Calculated properties

Calculations on chalcopyrite magnesium silicon arsenide with GGA-PBEsol yield a calculated direct band gap of 1.062 eV. When MgSiAs2 (I-42d) is measured, the band gap is 1.83 eV.

With LDA, we obtain for a (110) film of TiO₂ (titania) (with a thickness of about 10 Å) a calculated direct band gap of 1.222 eV.

Calculations on Rb2SiBrI5 [I4mm] with HSE06@PBE yield a calculated direct band gap of 0.989 eV.

With PBE0@PBE, we obtain for the rock salt silver(I) chloride (001) surface [Fm-3m] (11.2 Å slab) a calculated direct band gap of 4.571 eV. As measured, bulk AgCl (Fm-3m) has a smallest direct gap of 5.15 eV.